According to GGA-PBEsol, the Mo2AsP(1 0 0) surface (space group Pmn21, #31) (d_slab = 8.2 Å) has an electron work function of 4.44 eV. According to DFT-LDA, a Mg dopant on an In site (Mg_In) (next to 4 As) in In2Ga2As3Sb (space group R3m, #160) (substituted fraction x = 1/8) (remark: doubtful: it includes the strain energy of another functional's geometry) has a ΔE_sub of -0.11 eV. At the WC level, L10 NiFe (space group P4/mmm) shows a density of states N(E) averaged over approximately E_F ± 0.2 eV of 0.647 states/eV per atom, an avg. Fermi velocity v_F of 4.449 10⁵ m/s, a degree of spin polarisation around E_F of -41.01 % and a maximum spin magnetic moment on a single atom of 2.645 μ_B. Measurements on NiFe (alloy, Fm-3m) find an ordered moment of 2.6 μB (for Fe, neutron diffuse scattering). According to GGA-PBEsol, WMoSi4 (space group Cmmm, #65) has a density of states N(E) averaged over approximately E_F ± 0.2 eV of 0.081 states/eV per atom. At the MACE-MPA-0 (machine-learned potential) level, the TiNbGe4(1 1 0) surface (space group F222, #22) (d_slab = 4.3 Å) shows a surface energy per unit area of 1.36 J m⁻². At the r2SCAN meta-GGA level, a neutral Ge self-interstitial (Ge_i) in SnGe3 (space group P-4m2, #115) (Ge-rich environment, 32 atoms per supercell) (remark: doubtful: it includes the strain energy of another functional's geometry) shows a formation enthalpy of 3.46 eV. According to PET-OMAD-S (machine-learned potential), ScAg2 (space group I4/mmm, #139) has a formation enthalpy of -0.33 eV atom⁻¹. According to r2SCAN meta-GGA, a neutral Cd-on-Te antisite (Cd_Te) (site 3 of 3) in Cd5Se2Te3 (space group Cm, #8) (30-site supercell, all Δμ = 0 relative to the elemental phases) (remark: doubtful: it includes the strain energy of another functional's geometry) has a formation enthalpy of 2.96 eV. According to PBE+D3(BJ), an isolated sheet of BiSbTe3 (space group R3m, #160) (2-layer slab) (remark: doubtful) has an electron affinity of 4.32 eV. At the SevenNet-l3i5+D3(BJ) (machine-learned potential) level, rhombohedral Bi2Se3 (space group R-3m) shows a mean atomic volume of 28.3 Å³ per atom. In experiments on it, the volume is 28.38 Å³/atom (diffraction). According to PET-OMAD-S (machine-learned potential), ZrAsPS6 (space group Pm, #6) has a formation enthalpy of -0.59 eV atom⁻¹. At the r2SCAN meta-GGA level, Li2AuCd (space group Fm-3m, #225) shows a cell length a of 6.323 Å. At the revPBE level, Ti2SiGe (space group Cmmm) shows a density of states N(E) averaged over approximately E_F ± 0.2 eV of 0.579 states/eV per atom. According to GGA-PBEsol, Pb4TeSSe2 (space group I4/mmm) has a θ_D from elastic constants of 201.4 K. At the GGA-PBEsol level, the (100) surface of MnP-type NiSi (space group Pnma) (5.1 Å film) shows a mean nearest-neighbour distance of 2.259 Å, a slab thickness between the outermost nuclei of 4.103 Å and a shortest interatomic distance of 2.244 Å. According to r2SCAN meta-GGA, zinc-blende GeC (remark: doubtful: it includes the strain energy of another functional's geometry) has a ΔH_mix from the Fd-3m end members C and Ge of 324.0 meV atom⁻¹.